Computed values

crystal, symmetry, case, measured, theory, remark, bulk modulus [GPa]
NiO, R-3m, -, "bulk modulus = 173.7 GPa (298 K, Voigt-Reuss-Hill average of measured pseudocubic elastic constants)", rigid-ion Morse (force field), -, 193
AuO2, Cmcm, -, -, rVV10, -, 49
rhombohedral W4CoNi, R-3m, -, -, EAM (force field), doubtful: it relaxed to a cell whose proportions differ from the given one's by over 8%, 203
orthorhombic GaAl2P2Sb, Imm2, -, -, vdW-DF, -, 61
MgGa3, Pm-3m, -, -, MACE-MPA-0 (machine-learned potential), -, 47
rocksalt GaN, -, -, "bulk modulus = 208 GPa (NaCl type, bulk material, high-pressure phase, high-pressure X-ray diffraction)", DFT (PBEsol), -, 226
TaHfC2, P4/mmm, -, -, MACE-MPA-0 (machine-learned potential), -, 329
A-type Lu2O3, P-3m1, -, Lu2O3 (Ia-3): bulk modulus = 139 GPa (293 K), DFT (PBEsol), doubtful, 163
cubic TaSe2, Pa-3, -, TaSe2 (phase not stated): bulk modulus = 44 GPa, optB88-vdW, -, 106
tetragonal ordered MgS0.5Se0.5, P-4m2, -, -, DFT (PBEsol), -, 53
cubic Zr3VC4, Pm-3m, -, -, r2SCAN meta-GGA, -, 238
monoclinic Zn2PbSn, Pm, -, -, MACE-MPA-0 (machine-learned potential), doubtful, 43
tetragonal Zr4IrCu3, P4/mmm, -, -, MACE-MPA-0 (machine-learned potential), -, 119
TaWMoP3, P-6, -, -, PET-OMAD-S (machine-learned potential), -, 218
InP, P63mc, on the lattice of InAs, "unstrained InP (zincblende, F-43m): bulk modulus = 72 GPa", AM05, -, 35
orthorhombic ordered GdGe0.5Si0.5, Amm2, -, -, PET-OMat-S (machine-learned potential), -, 64
cubic NbN, Fm-3m, -, bulk modulus = 348 GPa, r2SCAN meta-GGA, -, 321
tetragonal ordered Nb0.5Ta0.5Ge, P4/mmm, -, -, DFT (PBE), -, 148
trigonal LaBiIn2O6, P-3m1, -, -, MACE-MPA-0 (machine-learned potential), -, 126
orthorhombic MgZnHgTe3, Imm2, -, -, PET-OMat-S (machine-learned potential), -, 36
antifluorite Li2Se, -, -, -, r2SCAN+D3(BJ), -, 37
cubic SrTiO3, Pm-3m, -, "bulk modulus = 177 GPa (cubic perovskite, resonant ultrasound spectroscopy)", DFT-LDA, -, 201
TiNb2Si6, C222, -, -, PET-OMAD-S (machine-learned potential), -, 153
cubic ordered CaTe0.75Se0.25, Pm-3m, -, -, MACE-MPA-0 (machine-learned potential), -, 38
hexagonal AlP, P63mc, fixed AlAs cell, unstrained AlP (F-43m): bulk modulus = 95 GPa, MACE-MPA-0 (machine-learned potential), -, 59
trigonal TiO2, P3221, -, "TiO2 (rutile, P42/mnm): bulk modulus = 215 GPa", DFT (PBE), -, 74
YTaO4, Pbcn, -, -, MACE-MPA-0 (machine-learned potential), -, 169
SnSi7, I-42m, -, -, DFT-LDA, -, 85
trigonal Cu2InGaO4, P-3m1, -, -, BLYP, -, 111
monoclinic HfZrTi2Si4, Pm, -, -, PET-OMAD-S (machine-learned potential), -, 143
CsCl-type LiAg, Pm-3m, -, -, DFT (PBEsol), -, 50
cubic MnAg, Pm-3m, -, -, r2SCAN+rVV10, not the ground state, 103